Computed values

MgGeN$_{2}$ (magnesium germanium nitride) (R3m, rhombohedral), (0001) plane strained biaxially by +2% / LDA / cell volume per atom: 12 Å3/atom
MnTe (manganese telluride) (Cmcm, orthorhombic), uniaxial strain ε = -3% along [010] / GGA-PBE / total magnetic moment per atom: 0.0 μB per atom
ZnPbO$_{2}$ (P4mm, tetragonal), uniaxial strain ε = -1.2% along [110] / rev-vdW-DF2 / cell volume per atom: 16 Å3/atom
PdGe (palladium monogermanide) (P6$_{3}$/mmc, hexagonal), starting from the wurtzite structure / SCAN (remark: doubtful: it includes the strain energy of another functional's geometry) / E − E(Pnma): 363.4 meV atom⁻¹
B2 MgPd / PET-MAD-S 1.6 (machine-learned potential) / cell volume per atom: 16 Å3/atom; vs measured: volume = 15.19 Å³/atom (diffraction)
alpha-sodium aluminate, (0001) plane strained biaxially by -1.2% / GLLB-SC / average electron effective mass: 0.46 mₑ
Bi (bismuth) (Im$\bar{3}$m, cubic) / PBE+D4 / density of electronic states g(E) within roughly 0.4 eV on either side of the Fermi level: 0.630 states/eV per atom
W3MoSe5Te3 (P3m1) / LAK (remark: doubtful: it includes the strain energy of another functional's geometry) / E$_{f}$: -0.3 eV atom⁻¹